Simulation summary

crystal, space group, case, experiment, theory, remark, result
Pb3HgTe4, R3m, -, -, rev-vdW-DF2, -, formation energy -0.1 eV atom⁻¹
GaNiRuTi, P4mm, -, -, GGA-PBEsol, -, mass per unit volume 8.756 g cm⁻³; average nearest-neighbour interatomic distance 2.546 Å; lattice parameter a 3.059 Å; unit cell dimension c 5.621 Å; mean Ga-site bond distance (CN = 14) 2.749 Å
SnMgS₂, P4/nmm, under 2 GPa, -, r2SCAN+rVV10, -, hole effective mass mh* harmonically averaged over directions 0.926 m_0
ilmenite-type LiTaO3, R-3, -, LiTaO3 (R3c): volume = 10.56 Å³/atom (diffraction), GGA-PBEsol, -, mean atomic volume 11 Å3/atom
Hf3NbO8, I-42m, -, -, revPBE, without LO-TO splitting, top zone-centre optical mode 681 cm⁻¹
Hf2SiN4, I-42d, -2.4% biaxial strain in the (001) plane, -, MACE-MPA-0+D3(BJ) (machine-learned potential), -, mean atomic volume 12 Å3/atom
L12 Al₃Y, -, -, -, r²SCAN, -, C44 70.15 GPa; isotropic Poisson ratio (VRH) 0.169; longitudinal sound speed in the polycrystalline material 6.849 km s⁻¹; polycrystalline shear wave velocity 4.323 km s⁻¹; ΘD (elastic) 529.9 K
Al₃GaSc₂N₆, Cm, uniaxial [100] strain of +1%, -, GGA-PBEsol, -, longest Sc bond length in the first coordination shell 2.259 Å; avg. transverse strain εT -0.249 %
chalcopyrite MgSiAs₂, -, -, -, WC, -, ΘD (elastic) 317.1 K
HfO2, Pca21, +1% uniaxial strain along [100], -, GGA-PBE, -, effective mass of electrons 1.81 m_0
ZnCu₇, P2/m, "(001) biaxial strain, ε = -0.8%", -, GGA-PBE, -, lattice parameter a 4.430 Å; lattice parameter b 2.581 Å; unit cell dimension c 8.616 Å; mass per unit volume 8.732 g cm⁻³; average nearest-neighbour interatomic distance 2.560 Å; distance from copper to the closest atom in its first coordination shell 2.556 Å
AlN, F4̄3m, "+2.25% (111) biaxial strain, out-of-plane dimension fixed", "unstrained AlN (zincblende, F-43m): band gap = 5.4 eV (298 K)", HSE06@PBE, -, calculated energy band gap 4.5 eV
BiZnCa₄, P4mm, -, -, r²SCAN, doubtful, electronic density of states near the Fermi level (within about 0.2 eV) 0.458 states/eV per atom
SnCdP₂, P3m1, uniaxial [112̄0] strain of +0.5%, -, GGA-PBEsol, -, avg. transverse strain εT -0.182 %
MoWTe₄, -, "two-dimensional (2D) nanosheet, +2.4% equibiaxial in-plane strain", -, GGA-PBE, -, EA 4.0 eV
V2MoRu3Si3, Amm2, on the lattice of Ta2MoRu3Si3, -, r2SCAN+rVV10, -, electronic density of states near the Fermi level (within about 0.2 eV) 0.924 states/eV per atom
Li₆O₂ClBr, P4/mmm, -, -, r2SCAN+D4, -, calculated energy band gap 5.3 eV
Bi2Se2Te, -, "sheet, +2% biaxial strain in its plane", -, GGA-PBE, -, average nearest-neighbour interatomic distance 2.983 Å; vertical height h between the lowest and highest atoms 7.150 Å; distance from tellurium to the closest atom in its first coordination shell 3.278 Å; longest Te bond length in the first coordination shell 3.278 Å
SnPtLa, F4̄3m, -, -, r²SCAN, -, electronic density of states near the Fermi level (within about 0.2 eV) 1.858 states/eV per atom; mean magnitude of the group velocity on the Fermi surface 1.719 10⁵ m/s
Mo₃WTe₈, Pmm2, "(010) biaxial strain, ε = +0.8%", -, HSE06@PBE, -, calculated energy band gap 1.1 eV
Mn₂STe, R3m, -, -, GGA-PBE, -, lattice parameter a 4.170 Å; unit cell dimension c 21.08 Å; mass per unit volume 4.229 g cm⁻³; average nearest-neighbour interatomic distance 2.496 Å; distance from sulfur to the closest atom in its first coordination shell 2.400 Å; longest S bond length in the first coordination shell 2.488 Å
In₅P₃As₂, R3m, -, -, PET-OMat-S (machine-learned potential), -, K0 53 GPa
Ga₂InPAs₂, P3m1, uniaxial [11̄00] strain of -3.6%, -, r2SCAN+D3(BJ), -, energy difference ΔE with respect to the unstrained lattice 10.58 meV atom⁻¹; tension-positive uniaxial stress -3.961 GPa
ScBiAu₂O₄, P3̄m1, "(0001) biaxial strain, ε = -1.5%", -, HSE, -, calculated direct band gap 2.678 eV
TiHf₄O₁₀, C2/m, -, -, GGA-PBEsol, -, formation energy -3.5 eV atom⁻¹
InSc₂, P6₃/mmc, "(101̄0) biaxial strain, ε = -2.4%", -, WC, -, electronic density of states near the Fermi level (within about 0.2 eV) 1.336 states/eV per atom; energy difference ΔE with respect to the unstrained lattice 11.07 meV atom⁻¹; mean in-plane normal stress in the tension-positive convention -3.488 GPa
Zn₃K₂P₂Br₂, Ima2, [001]–[100] shear strain: +1.5%, -, HSE06@PBE, -, calculated energy band gap 3.0 eV
Mo3Se4, -, sheet, -, GGA-PBEsol, -, lattice parameter a 3.113 Å; average nearest-neighbour interatomic distance 2.524 Å; vertical height h between the lowest and highest atoms 11.32 Å
Ga₃InN₄, P3m1, uniaxial [0001] strain of -1%, -, GGA-PBEsol, -, avg. transverse strain εT 0.234 %
W₄N₃, I4/mmm, under 4 GPa, -, SevenNet-l3i5 (machine-learned potential), -, mean atomic volume 11 Å3/atom
AlYSc₂O₆, P6̄m2, -, -, SCAN, doubtful, hole effective mass mh* harmonically averaged over directions 2.951 m_0
ZnSiN₂, P3m1, "(0001) biaxial strain, ε = -1.2%", -, GGA-PBE, -, mean atomic volume 11 Å3/atom